Q: What does r2SCAN+rVV10+SOC give for Sb substituting for Ge in GeSi7 in C2/m (1 in 6) (remark: doubtful: it includes the strain energy of another functional's geometry)?
A: The ΔE_sub is 1.14 eV.

Task: estimate the DFT (r2SCAN) result for a neutral interstitial carbon atom in Pt6Zn8Al in R-3, no. 148 (30-atom cell, μi = μi(pure element)).
Answer: formation energy E_f 2.77 eV

Q: What does AM05 give for a (010) film of InSn5 (about 14 Å thick ({110} on the underlying tetragonal axes), with Si for the outermost Sn)?
A: The work function is 4.64 eV.

Task: estimate the DFT (PBEsol) result for Al substituting for C (site 1 of 3) in GeSi12C3 in Cm (1 in 6).
Answer: DOS within ~0.4 eV of EF 0.150 states/eV per atom

Task: estimate the PET-MAD-S 1.6 (machine-learned potential) result for Pt4BiSb3Se4 in Cm, no. 8.
Answer: formation energy from the elements -0.42 eV atom⁻¹

Task: estimate the HSE06+D3(BJ) result for a bismuth-for-hafnium substitution in HfTiSnS6 in R3, no. 146 (1 of 4 replaced).
Answer: calculated largest energy gap near the Fermi level 0.822 eV and calculated electronic gap between occupied and empty levels 0.000 eV

Q: What does optB88-vdW give for a (100)-oriented film of SrInAlTe4 (film thickness ~12 Å, plane indexed on the ordered lattice, Se replacing the outermost Te atoms)?
A: The E_vac − E_CBM is 4.43 eV.

Q: What does DFT (PBEsol) give for a tin-for-aluminum substitution (site 3 of 4) in Ti3Al7 in P-1, no. 2 (1 of 21 replaced)?
A: The ΔE_sub is 0.57 eV.

Q: What does DFT (PBEsol) give for strontium zinc oxide in Cmcm, no. 63?
A: The highest phonon frequency at q = 0 for the cell used in the calculation is 638.8 cm⁻¹.

Q: What does hybrid DFT (HSE06) give for a (110)-oriented film of Sc2CuS (film thickness ~10 Å, plane indexed on the ordered lattice, Y replacing the outermost Sc atoms)?
A: The DOS within ~0.2 eV of EF is 0.541 states/eV per atom.

Task: estimate the DFT (PBEsol) result for a (001)-oriented film of manganese dioxide (≈10 Å thick, O → Se substitution at the outermost O sites).
Answer: work function 5.32 eV

Q: What does hybrid DFT (HSE06) give for a lithium-for-silicon substitution in dizirconium silicide in I4/mcm, no. 140 (1 of 8 replaced)?
A: The DOS within ~0.4 eV of EF is 0.494 states/eV per atom.

Q: What does rVV10 give for a freestanding sheet of MnPt3O8 in R-3m, no. 166 (1-layer-thick film) (remark: not the ground state)?
A: The E_vac − E_CBM is 6.37 eV.

Task: estimate the DFT (PBEsol) result for an yttrium-for-zirconium substitution in Zr2PdNi3In2 in P-4m2, no. 115 (1 of 8 replaced).
Answer: ΔE_sub 0.00 eV

Task: estimate the HISS result for a (11-20) slab of NaCuBrI in P3m1, no. 156 (film thickness 10.8 Å).
Answer: E_vac − E_CBM 2.22 eV

As measured, In2Si2O7 (C2/m) has a volume of 11.89 Å³/atom (300 K, diffraction).
Q: What does rSCAN give for pyrochlore-type indium disilicate?
A: The volume per atom is 9.5 A^3/atom.

Task: estimate the r2SCAN+D3(BJ)+SOC result for ordered AlAs0.5Sb0.5 in P3m1, no. 156.
Answer: calculated smallest direct gap 0.724 eV

Q: What does hybrid DFT (HSE06) give for Y substituting for Ru in B2 TiRu in Pm-3m (1 in 16)?
A: The DOS within ~0.4 eV of EF is 0.329 states/eV per atom.

Task: estimate the rev-vdW-DF2 result for ordered Sc2Se1.5Te1.25S0.25 in Pm, no. 6 (remark: doubtful).
Answer: electron band mass 0.56 m₀

Q: What does rVV10 give for a freestanding sheet of FeOCl-type zirconium nitride chloride (1-layer-thick film)?
A: The E_vac − E_CBM is 4.72 eV.

Q: What does r2SCAN+rVV10 give for a neutral vacant indium site (site 3 of 4) in ordered In0.5Ga0.125Al0.375N in Pm, no. 6 (32-atom cell, μi = μi(pure element)) (remark: doubtful: it includes the strain energy of another functional's geometry)?
A: The formation energy E_f is 6.23 eV.

Q: What does DFT (r2SCAN) give for a neutral vacant tantalum site (site 3 of 5) in Ta11Nb in C2/m, no. 12 (tantalum-rich, 36 atoms/cell)?
A: The formation energy E_f is 3.22 eV.

Q: What does DFT (r2SCAN) give for an iridium-for-magnesium substitution in antifluorite magnesium silicide (1 of 32 replaced) (remark: doubtful: the moment doesn't fit the electron count, so bands are partly filled on this k-mesh)?
A: The total spin magnetic moment of the cell is 1.889 μ_B and the max. atomic spin moment ms is 0.548 μ_B.

Q: What does HSE06+D3(BJ) give for ordered Sb2S0.5Se0.5Te2 in R3m, no. 160?
A: The calculated largest energy gap near the Fermi level is 0.249 eV and the calculated electronic gap between occupied and empty levels is 0.249 eV.

Q: What does DFT (PBEsol) give for RbMnO2 in P-1, no. 2 (remark: not the ground state)?
A: The formation energy from the elements is -1.64 eV atom⁻¹.

Task: estimate the DFT (PBEsol) result for a (100) slab of UGeTe in I4/mmm, no. 139 (film thickness 8.1 Å).
Answer: DOS within ~0.2 eV of EF 2.410 states/eV per atom, spin polarization near the Fermi level 81.44 % and max. atomic spin moment ms 2.095 μ_B

Task: estimate the DFT (r2SCAN) result for Cd2Hg8Se3STe6 in Pm.
Answer: density 7.265 g cm⁻³, mean nearest-neighbour distance 2.732 Å, lattice parameter a 7.819 Å, lattice parameter b 4.537 Å, lattice constant c 18.63 Å and β angle of the conventional unit cell 97.87 deg

Q: What does hybrid DFT (HSE06) give for a (001) slab of CaCu2In in Pmma, no. 51 (film thickness 14.3 Å)?
A: The work function is 3.51 eV.

Q: What does DFT (PBEsol) give for a vanadium-for-tantalum substitution (15-fold site) in Ta4Cr3 in Cmmm, no. 65 (1 of 16 replaced)?
A: The DOS within ~0.4 eV of EF is 0.880 states/eV per atom.

Q: What does DFT (PBEsol) give for a neutral phosphorus-on-arsenic antisite (site 2 of 4) in Ga6PAs4Sb in Cm, no. 8 (36-atom cell, μi = μi(pure element))?
A: The formation energy E_f is -0.15 eV.

Q: What does r2SCAN+SOC give for the (11-20) surface of Ba2CaAu in R3m (8.9 Å film) (remark: doubtful: it includes the strain energy of another functional's geometry)?
A: The surface energy is 0.40 J/m^2.

Task: estimate the DFT (r2SCAN) result for a (10-10) slab of ScCoGe in P-62m, no. 189 (film thickness 5.5 Å).
Answer: DOS within ~0.2 eV of EF 0.626 states/eV per atom, spin polarization near the Fermi level -2.13 % and max. atomic spin moment ms 1.855 μ_B